First-principles data

We ran DFT-r2SCAN on BaPdO3 (P63mc) (+2.4% uniaxial strain along [11-20], other dimensions held) and found that its theoretical E_g is 1.96 eV.

When LiZn2AlSe4 (I-4) is calculated with DD-RSH-CAM, the theoretical E_g is 3.64 eV.

When tetragonal Mg2ScSn (#123) is calculated with DFT-HSE06, the theoretical E_g is 0.00 eV.

We ran PBEsol+DMFT on tetragonal MnCoSi2 (#123) and found that its theoretical E_g is 0.00 eV.

When orthorhombic CN2OS2 (#19) (under an applied pressure of 4 GPa) is calculated with HSE06+D3(BJ), the theoretical E_g is 3.06 eV.

When delafossite PdCoO2 ((0001) plane strained biaxially by -1.2%) is calculated with DFT-r2SCAN, the theoretical E_g is 0.00 eV. Experiment gives unstrained PdCoO2 (R-3m) a band gap of 0 eV (a metal, no gap).

We ran WC on trigonal Lu5YO9 (#157) and found that its theoretical E_g is 3.83 eV.

We ran DFT (LDA) on hexagonal LuAlCO (#186) (at the lattice parameters of ScAlCO) and found that its theoretical E_g is 1.12 eV.

We ran M06-SX on trigonal LaPtI (#164) and found that its theoretical E_g is 1.41 eV.

When trigonal Al6P2AsSb3 (#156) ((11-20) plane strained biaxially by -1.5%) is calculated with HISS, the theoretical E_g is 1.02 eV.

When RuNi2Al3 (P4/mmm) is calculated with DFT-HSE06, the theoretical E_g is 0.00 eV.

We ran HISS on pyrite-type MgO2 ((001) plane strained biaxially by -1.5%) and found that its theoretical E_g is 8.04 eV. When MgO2 (Pa-3) is measured, the optical gap is 4.41 eV (nanostructure, UV-Vis absorption).

We ran DFT-r2SCAN on orthorhombic SnMoGe2 (#26) (at the lattice parameters of SnPbGe2) and found that its theoretical E_g is 0.00 eV.

When rhombohedral Sc2SnN (#166) is calculated with DFT-r2SCAN, the theoretical E_g is 0.00 eV.

We ran DFT-PBEsol on rhombohedral SrTiO3 (#148) and found that its theoretical E_g is 3.72 eV. In the lab, SrTiO3 (cubic perovskite, Pm-3m) shows a band gap of 3.1 eV.

When AuGaTe2 (P1) (-1% biaxial strain in the (001) plane) is calculated with HSE06+D3(BJ), the theoretical E_g is 0.82 eV.